{"compound": "RbKI2", "space_group": "Fm-3m", "method": "r²SCAN+rVV10", "volumetric mass density [g/cm³]": 3.93, "ΔE vs. competing phases [meV per atom]": 25, "atomisation energy per atom [eV/atom]": 2.84}
{"compound": "KZn4P3", "space_group": "R-3m", "method": "DFT-HSE06", "computed bandgap energy [eV]": 1.21}
{"compound": "YbGaAl", "space_group": "P6₃mc", "method": "DFT-r2SCAN", "electron-phonon resistivity at 300 K [μΩ-cm]": 17.8}
{"compound": "CsAgHg3O4", "space_group": "P-42m", "method": "DFT-r2SCAN", "computed bandgap energy [eV]": 1.60}
{"compound": "Y₄BCF", "space_group": "R3̄m", "method": "DFT-r2SCAN", "middle plasma frequency divided by the lowest": 7.1}
{"compound": "MgMnB4", "space_group": "Cmmm", "method": "DFT-r2SCAN", "formation enthalpy [eV/atom]": -0.29}
{"compound": "Heusler AgAuZn₂", "method": "PBEsol, Reuss's bound at 300 K", "Reuss lower bound on the bulk modulus at room temperature from GGA-PBEsol [GPa]": 118}
{"compound": "Fe₃Rh₂Ga", "space_group": "P3̄m1", "method": "r²SCAN+rVV10", "largest principal plasma frequency [eV]": 4.49, "majority-spin plasma frequency squared minus minority-spin plasma frequency squared [eV²]": 13.5}
{"compound": "Sc₂Ti₂Si₂H", "space_group": "I4/mmm", "method": "r²SCAN+rVV10", "largest local moment [μB]": 0.16, "saturation magnetic polarisation Js [T]": 0.13, "magnitude of the spin polarization at the Fermi level [%]": 10, "energetic preference for ferromagnetism over the lowest-lying alternative ordering [meV per magnetic atom]": 5}
{"compound": "TlInTe", "space_group": "P3̄m1", "method": "r²SCAN+rVV10", "V/N [Å3/atom]": 32.4}
{"compound": "CsAcO₂", "space_group": "R3m", "method": "DFT-PBEsol", "high-frequency dielectric constant": 4.09, "lowest optical phonon frequency at Γ [cm-1]": 35, "highest Γ-point phonon frequency including LO–TO splitting [cm-1]": 422, "ε_ionic": 15.3, "mean infrared-active phonon frequency [cm-1]": 101}
{"compound": "ScAgH", "space_group": "P4/nmm", "method": "DFT-r2SCAN", "volumetric mass density [g/cm³]": 6.20, "ΔE vs. competing phases [meV per atom]": 25, "atomisation energy per atom [eV/atom]": 3.57, "density of states at the Fermi energy [per eV per atom]": 0.35}
{"compound": "TlInSiSe₄", "space_group": "I4̄", "method": "r²SCAN+rVV10", "volumetric mass density [g/cm³]": 5.51, "atomisation energy per atom [eV/atom]": 3.52}
{"compound": "CeThO4", "space_group": "P4/mmm", "system": "temperature: 600", "method": "DFT-r2SCAN", "r2SCAN Boltzmann-transport lattice thermal conductivity κl along the best-conducting direction at 600 K [W m⁻¹ K⁻¹]": 5.42, "mean κ_lat at 600 K with no phonon–isotope scattering (r2SCAN phonon BTE) [W m⁻¹ K⁻¹]": 5.14, "4ph scattering rate Γ_4ph normalised by the total rate for heat-carrying modes at 600 K (BTE with r2SCAN force constants) [%]": 9, "phonon mean free path at 50% cumulative lattice thermal conductivity at 600 K (BTE, r2SCAN) [nm]": 4.9}
{"compound": "LaPt2B", "space_group": "P6222", "system": "no spin", "method": "DFT-r2SCAN", "V/N [Å3/atom]": 17.7, "lab value": "LaPt2B (P6222): volume 17.38 Å³/atom (diffraction)"}
{"compound": "Sc₂TaWC₄", "space_group": "R3̄m", "method": "DFT-r2SCAN", "volumetric mass density [g/cm³]": 9.16, "ΔE vs. competing phases [meV per atom]": -7, "atomisation energy per atom [eV/atom]": 7.46, "density of states at the Fermi energy [per eV per atom]": 0.29}
{"compound": "Hg₂WTe₂O₈", "space_group": "P1̄", "method": "a fit to the RPA's screening (on r²SCAN's bands)", "screening parameter [Å⁻¹]": 1.20}
{"compound": "MnAlB", "space_group": "Cmcm", "method": "DFT-PBE", "net magnetization [μB per atom]": 0.00}
{"compound": "delafossite AgScO₂", "space_group": "R3̄m", "method": "DFT-HSE06", "computed direct gap Eg^dir [eV]": 4.15}
{"compound": "CaRu₂P₂", "space_group": "I4/mmm", "method": "r²SCAN with the coupling to phonons", "Sommerfeld constant γ from r2SCAN [mJ/(mol K²)]": 3.78}
{"compound": "SrAu₂(SO₄)₄", "space_group": "C2/c", "method": "DFT-HSE06", "computed direct gap Eg^dir [eV]": 3.58}
{"compound": "CsCd₂AsI₂", "space_group": "P4̄m2", "method": "r²SCAN+rVV10", "conduction-band effective mass [mₑ]": 0.20}
{"compound": "CaGaSn", "space_group": "P6₃/mmc", "method": "DFT-PBEsol", "formation enthalpy [eV/atom]": -0.55}
{"compound": "Li₂TiGeO₅", "space_group": "P1", "method": "DFT-HSE06", "computed direct gap Eg^dir [eV]": 5.57}